Computed values

Formula & Symmetry & System & Method & Result & experimental value \\
\hline
Pb₂GeBr₆ & No. 162 & 2D form, 2L & HSE03 & theoretical minimum direct band gap 3.048 eV; hole eff. mass (directional harmonic avg.) 2.626 m0 & - \\
ordered Si₀.₅Ge₀.₅(010) & No. 8 & H-terminated 7.9 Å slab & HSE06@PBE & theoretical minimum direct band gap 1.826 eV & - \\
MgPb₂Se₃(101̄0) & No. 164 & film thickness 7.2 Å & WC & theoretical minimum direct band gap 1.006 eV & - \\
diamond cubic Si & Fd-3m & (311) surface, 13.1 Å film, hydrogen-capped & HISS & theoretical minimum direct band gap 2.273 eV & bulk Si (Fd-3m): smallest direct gap 3.4 eV (298 K, at Γ) \\
SrNiH₆ & No. 166 & - & HSE06 hybrid DFT & theoretical minimum direct band gap 3.682 eV; hole eff. mass (directional harmonic avg.) 0.480 m0 & - \\
Rb₂NaIrCl₆(112̄0) & No. 164 & film thickness 7.0 Å & HSEsol & theoretical minimum direct band gap 3.773 eV & - \\
antifluorite dimagnesium germanide(110) & No. 225 & film thickness 6.7 Å & MGGAC & theoretical minimum direct band gap 0.472 eV & bulk Mg2Ge (fluorite, Fm-3m): smallest direct gap 1.6 eV (Γ15 to Γ1 transition, from optical spectra) \\
MgAl2Se4 & R-3m & - & HLE17 & theoretical minimum direct band gap 1.826 eV & - \\
GaTaO4 & Pbcn & - & r2SCAN meta-GGA & theoretical minimum direct band gap 3.624 eV & - \\
ZrSnSe₄ & No. 13 & 2D form, 2L & HSE06+D3 & theoretical minimum direct band gap 1.294 eV & - \\
LaCO & C2/m & (010) surface, 7.9 Å film & HSE06@PBE & theoretical minimum direct band gap 4.639 eV & - \\
CaYAuSn(110) & No. 216 & film thickness 5.2 Å & DFT (PBEsol) & theoretical minimum direct band gap 0.531 eV & - \\
MgZn₂F₆(101̄0) & No. 162 & film thickness 17.7 Å & HSEsol & theoretical minimum direct band gap 6.771 eV & - \\
Na₂LiPSe₄(100) & No. 82 & film thickness 10.7 Å & HSE06 hybrid DFT & theoretical minimum direct band gap 2.608 eV & - \\
barium hexafluorostannate (BaSnF₆) & No. 225 & (001) surface plane, film thickness 13.6 Å & HSE06 hybrid DFT & theoretical minimum direct band gap 7.514 eV & - \\
HgZnSSe(110) & No. 17 & film thickness 4.1 Å & DFT (PBEsol) & theoretical minimum direct band gap 1.803 eV & - \\
ordered In₀.₇₅Al₀.₂₅Sb & No. 156 & - & HSE03 & theoretical minimum direct band gap 0.556 eV & - \\
CsScS2 & R3m & (11-20) surface, 5.7 Å film & HISS & theoretical minimum direct band gap 3.248 eV & - \\
RbBaBr₃(100) & No. 59 & film thickness 4.9 Å & PBEsol+D3(BJ) & theoretical minimum direct band gap 4.267 eV & - \\
ordered W₀.₅Mo₀.₅S₂ & No. 35 & 2D form, thickness 1 layer & DFT-LDA & theoretical minimum direct band gap 1.742 eV & bulk W0.5Mo0.5S2 (alloy, 2H, P63/mmc): smallest direct gap 1.94 eV (80 K, reflectance spectroscopy) \\
Cd₃Se₂Te & No. 9 & - & DFT (PBEsol) & theoretical minimum direct band gap 0.525 eV & - \\
YCuS2 & P3m1 & - & DFT (PBEsol) & theoretical minimum direct band gap 1.894 eV & - \\
Rb₃HCl₂(101̄0) & No. 164 & film thickness 11.7 Å & HSE06 hybrid DFT & theoretical minimum direct band gap 3.525 eV & - \\
Y₄N₂Te₃(010) & No. 12 & film thickness 8.1 Å & HSE06 hybrid DFT & theoretical minimum direct band gap 1.985 eV & - \\
ZrSn2S2Se4 & C2/m & sheet, 2 layers & r2SCAN+D3(BJ) & theoretical minimum direct band gap 1.029 eV & - \\
SnGe₄Se₄Te(112̄0) & No. 160 & film thickness 4.0 Å & HISS & theoretical minimum direct band gap 1.657 eV & - \\
Hf₂Sn₂PtSe₁₀ & No. 8 & - & r2SCAN+rVV10 & theoretical minimum direct band gap 1.225 eV & - \\
Al₃PAs₂(010) & No. 44 & film thickness 11.9 Å & DFT-LDA & theoretical minimum direct band gap 1.513 eV & - \\
PdZnF₆(112̄0) & No. 148 & film thickness 5.0 Å & HISS & theoretical minimum direct band gap 4.511 eV & - \\
magnesium hafnate (MgHfO₃) & No. 148 & (101̄1) surface plane, film thickness 17.5 Å & DFT (PBEsol) & theoretical minimum direct band gap 3.955 eV & - \\
Rb2SiF6 & Fm-3m & (110) surface, 11.9 Å film & PBEsol+D3(BJ) & theoretical minimum direct band gap 6.663 eV & - \\
lead hexafluorozirconate (PbZrF₆) & No. 67 & (110) surface plane, film thickness 15.6 Å & DFT (PBEsol) & theoretical minimum direct band gap 5.178 eV & - \\